DFT results

Bi2BrICl4, ultrathin sheet, +1% in-plane biaxial strain
functional: RPBE
hole effective mass m_h* harmonically averaged over directions: 3.006 m0

tetragonal BaSrTi2O6 (#123), P4/mmm atomic arrangement with 67% mixed pairs
functional: PBEsol
energy relative to the Fm-3m ordering: -3.161 meV/atom

Cs2Ag2TiS4 (P42/mcm)
functional: PBEsol
computed band gap: 1.4 eV
experimental value: band gap = 2.44 eV (optical absorption)

orthorhombic ZrTiH2 (#47)
functional: PBEsol
cell volume per atom: 11 Å3/atom

trigonal Rb2ZnNiCl6 (#164)
functional: rSCAN
total magnetic moment per atom: 0.2 μB per atom

Pt5TlAs (P4/mmm)
functional: PBE
density of electronic states g(E) within roughly 0.2 eV on either side of the Fermi level: 0.191 states/eV per atom

cubic La3Tl (#221), (001) plane strained biaxially by +1.5%, remaining dimensions unchanged
functional: PBE
density of electronic states g(E) within roughly 0.2 eV on either side of the Fermi level: 1.330 states/eV per atom

rhombohedral Si2GeSn (#160)
functional: r2SCAN
cell volume per atom: 24 Å3/atom